Computed values

Q: What does TPSS give for rock salt ZrSe [Fm-3m]?
A: The calculated Eg is 0.00 eV.

Q: What does r2SCAN give for orthorhombic O9 Pb3 Ti2 Zr1 [Pmm2]?
A: The calculated Eg is 2.46 eV.

Task: estimate the AM05 result for L10 PdHg (+4.5% isotropic strain within the (001) plane).
Answer: volume 17.1 Å3/atom
In experiments on unstrained PdHg (P4/mmm), the volume is 16.95 Å³/atom (diffraction).

Q: What does revPBE give for trigonal Al7 In1 N8 [P3m1] (-2% isotropic strain within the (10-10) plane)?
A: The calculated direct gap Eg,dir is 1.679 eV.